First-principles data

Ge2 O1 (P-3m1)
functional: r²SCAN
remark: doubtful: it relaxed to a cell whose proportions differ from the given one's by over 8%
density of states within about 0.2 eV of the Fermi level: 0.320 states/eV per atom
mean Fermi velocity: 10.29 10⁵ m/s
Drude plasma energy (mean over directions): 8.413 eV
Drude plasma energy (in the basal plane): 9.627 eV
Drude plasma energy (along c): 5.193 eV
resistivity times mean free path, ρλ (mean over directions): 8.461 10⁻¹⁶ Ω m²

3C-SiC (F-43m), -1% uniaxial strain along [110]
functional: EDIP (force field)
volume: 10 Å³ per atom
measured: unstrained SiC (F-43m): volume 10.35 Å³/atom (diffraction)

C1 Li2 N2 (I4/mmm), external pressure of 6 GPa
functional: PW91
hole mass (harmonic mean over directions): 1.057 m_e

rock-salt RbF (Fm-3m)
functional: GGA-PBE
Poisson's ratio (Hill average): 0.275
longitudinal speed of sound in a polycrystal: 3.411 km/s
transverse speed of sound in a polycrystal: 1.902 km/s
elastic Debye temperature: 219.5 K
measured: Poisson's ratio 0.303 (rock salt, single crystal, 300 K, Hill average from single-crystal constants, ultrasonic pulse), longitudinal speed of sound 3.416 km/s (rock salt, 295 K, Hill average of single-crystal constants, ultrasonic pulse), transverse speed of sound 1.828 km/s (rock salt, 295 K, Hill average of single-crystal constants, ultrasonic pulse), Debye temperature 216 K (NaCl structure, 298 K, from Debye-Waller factors, X-ray/neutron diffraction or Mossbauer)

Al3 As1 N2 (P3m1)
functional: GGA-PBEsol
density: 3.752 g/cm³
mean distance to the nearest neighbour: 1.986 Å
lattice constant a: 3.282 Å
lattice constant c: 8.724 Å
mean distance from the As site to its 4 nearest neighbours: 2.377 Å

rock-salt CaS (Fm-3m), external pressure of 2 GPa
functional: GGA-PBEsol
volume: 22 Å³ per atom
measured: CaS (Fm-3m) at ambient pressure: volume 23.03 Å³/atom (diffraction)

Cu2O (Pn-3m), +1.5% uniaxial strain along [001]
functional: r²SCAN
volume: 13 Å³ per atom
measured: unstrained Cu2O (Pn-3m): volume 12.96 Å³/atom (diffraction)

half-Heusler ScNiSb, external pressure of 2.5 GPa
functional: GGA-PBEsol
volume: 18 Å³ per atom

rock-salt LaS (Fm-3m), -0.8% biaxial strain in the (001) plane
functional: GGA-PBE
remark: without LO-TO splitting
top optical phonon: 262 cm⁻¹

AlB2-type ScB2
functional: r²SCAN
resistivity times mean free path, ρλ (in the basal plane): 9.982 10⁻¹⁶ Ω m²
resistivity times mean free path, ρλ (along c): 12.05 10⁻¹⁶ Ω m²

cubic BAs (F-43m)
functional: GFN1-xTB (tight binding)
mean electron mass: 0.35 electron masses

La4Sb3P (Pm-3m)
functional: PET-OMAD-S (machine-learned potential)
energy of formation: -1.1 eV per atom

C1 Y2 (R-3m), (0001) in-plane biaxial strain of -1%
functional: GGA-PBEsol
resistivity times mean free path, ρλ (in the basal plane): 14.11 10⁻¹⁶ Ω m²
resistivity times mean free path, ρλ (along c): 32.96 10⁻¹⁶ Ω m²
energy relative to the unstrained cell: 2.583 meV/atom
mean in-plane stress, positive in tension: -1.943 GPa

B3 ZnO
functional: PBE+SOC
hole mass (harmonic mean over directions): 0.515 m_e
measured: ZnO (wurtzite, P63mc): hole mass 0.6 m_e (298 K)

anatase TiO2 (I4_1/amd)
functional: PET-OMat-S (machine-learned potential)
mean lattice thermal conductivity at 300 K: 7.468 W/(m K)
lattice thermal conductivity across the c axis at 300 K: 9.044 W/(m K)
lattice thermal conductivity along the c axis at 300 K: 4.315 W/(m K)
mean lattice thermal conductivity at 300 K with a single isotope of each element: 7.484 W/(m K)
measured: TiO2 (I41/amd): thermal conductivity 13.9 W/(m K) (film, 345 nm, in the basal plane, 295 K, beam-offset time-domain thermoreflectance), thermal conductivity 4.3 W/(m K) (film, 345 nm, along c, 295 K, time-domain thermoreflectance); TiO2 (anatase, I41/amd): thermal conductivity 5.7 W/(m K) (300 nm polycrystalline sputtered film, through-thickness, electrical conductivity below 3 S/m, pulsed light heating thermoreflectance)

C1 N1 Na1 O1 (R3m), (11-20) in-plane biaxial strain of +1%
functional: GGA-PBEsol
theoretical smallest direct gap: 4.529 eV

Mg1 S2 (Pa-3)
functional: GGA-PBEsol
remark: without LO-TO splitting
top optical phonon: 490 cm⁻¹

IrCu2 (I4/mmm)
functional: GGA-PBEsol
energy of formation: 0.2 eV per atom

wurtzite AlN (P63mc), +2% biaxial strain in the (0001) plane
functional: DFT-LDA
hole mass (harmonic mean over directions): 0.653 m_e

ordered In0.25Ga0.5Al0.25As (P-4m2)
functional: SCAN
mean electron mass: 0.05 electron masses

B2 CoAl
functional: optB88-vdW
remark: doubtful
mean Fermi velocity: 2.862 10⁵ m/s

alpha-Ti (P6_3/mmc), (0001) plane strained biaxially by +1.6%, remaining dimensions unchanged
functional: GGA-PBEsol
remark: without LO-TO splitting
top optical phonon: 185 cm⁻¹

rock-salt CaSe, external pressure of 2 GPa
functional: PBE0@PBE
theoretical smallest direct gap: 4.769 eV
measured: CaSe (Fm-3m) at ambient pressure: smallest direct gap 4.9 eV

L12 ScAl3, external pressure of 5 GPa
functional: GGA-PBEsol
bulk modulus: 112 GPa
measured: ScAl3 (L12 ordered cubic, Pm-3m) at ambient pressure: bulk modulus 91.5 GPa (298 K)